DFT results

Calculations on Sm-type Li with MACE-MPA-0 (machine-learned potential) yield a θ_D^el of 360.1 K. Experiment gives Li (Im-3m) a Debye temperature of 344 K (low-temperature value). With TPSS, we obtain for Fe3Co5Pd2 intermetallic (#156) a mean density of states in a window of roughly ±0.2 eV centred on E_F of 1.079 states/eV per atom, a spin polarization near the Fermi level of -69.97 % and a largest atomic spin magnetic moment of 2.737 Bohr magnetons. With r²SCAN, we obtain for AlB4NP4 (#160) a cell volume per atom of 12 Å³/atom. With HSE, we obtain for Cu4In3Sn3Sb2 (copper indium tin antimonide) (#160) a calculated band gap of 0.0 eV. With GGA-PBEsol, we obtain for Li2Ta2Se3S (#156) a cell volume per atom of 17 Å³/atom. Calculations on CoTe (I4/m) with r2SCAN+SOC yield a cell volume per atom of 19 Å³/atom. With HSE, we obtain for Ag2AlFeCl6I2 (#1) (spins ferromagnetic) a calculated band gap of 2.4 eV. With HSE, we obtain for MgCN2 (#166) (-1% uniaxial strain along [0001]) an a-axis length of 3.286 angstrom, a cell length c of 13.95 angstrom, a theoretical density of 2.457 g/cc, an average nearest-neighbour interatomic distance of 1.462 angstrom, a minimum first-shell distance around N of 1.218 angstrom and a longest N–neighbour distance in the first coordination sphere of 1.218 angstrom. In the lab, unstrained MgCN2 (R-3m) shows a = 3.273, c = 14.128 Å (powder X-ray diffraction). With DD-r2SCANH, we obtain for C6H12As2O8 (P-1) a calculated minimum direct band gap of 5.380 eV. Calculations on Sc3Fe2Au intermetallic (#123) with GGA-PBEsol yield a lowest q = 0 optical phonon frequency ν_opt (minus sign if imaginary) of 77.18 1/cm. Calculations on ZrRuZn5 intermetallic (#123) with PET-OMat-S (machine-learned potential) yield a stiffness matrix element C44 of 54.97 GPa, a Poisson's ratio (Voigt–Reuss–Hill average) of 0.334, a polycrystalline longitudinal elastic wave velocity v_l of 4.491 km s⁻¹, a transverse elastic wave velocity in the polycrystal of 2.240 km s⁻¹ and a θ_D^el of 289.9 K. Calculations on LaPtPO (#129) with HSE (remark: doubtful: it includes the strain energy of another functional's geometry) yield an E_f of -2.1 eV/atom.